Calculated properties

| formula | space group | case | method | remark | computed smallest direct gap [eV] | lab value |
|---|---|---|---|---|---|---|
| (11-20) ordered Li3As0.5Sb0.5 surface | #187 | t_film = 6.7 Å | HSE06 | - | 1.494 | - |
| wurtsalt ZnZrN2 | P3m1 | (11-20) surface, 6.5 Å film | HSE06 | - | 3.258 | - |
| Ba2YO3F | #129 | - | TM | - | 3.260 | - |
| barium strontium aluminum arsenide Ba2SrAl2As4 | #12 | (010) slab, t_film = 8.3 Å | PBEsol | doubtful: the gap is so narrow that the bands may be crossed or inverted | 0.124 | - |
| BeZn2STe2 | P63mc | (10-10) surface, 3.5 Å film | HSE12+SOC | - | 3.235 | - |
| Sr2ZrTiO6 | I4/m | (100) surface, 8.4 Å film | HSE06 | - | 4.490 | - |
| KCuO2 (potassium cuprate(III)) | - | (100)-cut slab, ≈9-Å-thick layer | HSE06 | - | 2.864 | - |
| Ag2CdSiSeTe3 | Cm | - | GW (G0W0 from r2SCAN) | - | 1.111 | - |
| (100) HgZn2S2Te surface | #44 | t_film = 8.0 Å | HISS+SOC | - | 2.719 | - |
| (100) ordered Mg0.2Hg0.4Zn0.4Se surface | #119 | t_film = 4.2 Å | MS-B86bl | - | 1.896 | - |
| (010) ordered In0.4Ga0.2Al0.4As surface | #44 | t_film = 4.1 Å | PBEsol | - | 1.400 | - |
| zirconium tin oxide ZrSnO4 | #15 | - | PBEsol | - | 3.427 | - |
| ordered In0.2Al0.8P0.8As0.2 | #44 | - | HSE06 | - | 1.946 | - |
| (100) AlB2P2As surface | #5 | t_film = 10.3 Å | r²SCAN | - | 0.844 | - |
| ordered Sc0.75In0.25N | #139 | - | HSE06 | - | 1.800 | - |
| (001) Ba2PN3 surface | #2 | t_film = 18.8 Å | LDA | - | 1.624 | - |
| (100) In3N2P surface | #44 | t_film = 7.4 Å | HSE06 | - | 1.575 | - |
| SrMg2Bi2 | C2/m | - | v2-sregTM | - | 0.389 | - |
| (11-20) InGaNAs surface | #160 | t_film = 3.7 Å | r2SCAN+D3(BJ) | - | 1.829 | - |
| (100) ordered MgS0.8Se0.2 surface | #139 | t_film = 5.6 Å | HSE06 | - | 0.800 | - |
| ordered ScSBr0.5I0.5 | #25 | two-dimensional crystal, number of layers: 2 | HSEsol | - | 2.734 | - |
| Cu2AsCl | P3m1 | (11-20) surface, 5.0 Å film | r²SCAN | - | 0.271 | - |
| cesium potassium cadmium fluoride CsK2CdF5 | #71 | (100) slab, t_film = 8.7 Å | LDA | - | 4.098 | - |
| (101) t-hafnium dioxide surface | - | t_film = 14.6 Å | HISS+SOC | - | 6.859 | bulk HfO2 (monoclinic, P21/c): smallest direct gap 5.61 eV (powder, 300 K, diffuse reflectance) |
| magnesium tin oxide MgSn7O8 | #38 | two-dimensional crystal, layer count 1 | sX-LDA | - | 3.116 | - |
| ZnSe (zinc monoselenide) | #59 | (010) slab, t_film = 18.4 Å | mBEEF | - | 2.091 | bulk ZnSe (zincblende, F-43m): band gap 2.7 eV (298 K) |
| strontium scandium copper telluride SrScCuTe3 | #11 | (010) slab, t_film = 8.4 Å | PBEsol | - | 1.145 | - |
| francium gold bromide Fr5AuBr4 | #139 | (100) slab, t_film = 7.8 Å | HSE06 | - | 2.669 | - |
| (110) In3NP2 surface | #36 | t_film = 3.8 Å | HISS | - | 3.214 | - |
| scandium indium nitride Sc2InN3 | #15 | (010) slab, t_film = 14.4 Å | GAM | - | 0.515 | - |
| TiSn3S3Se5 | #6 | - | HSEsol+SOC | - | 0.848 | - |
| FrAlPo2 | #15 | - | HSE06 | - | 2.191 | - |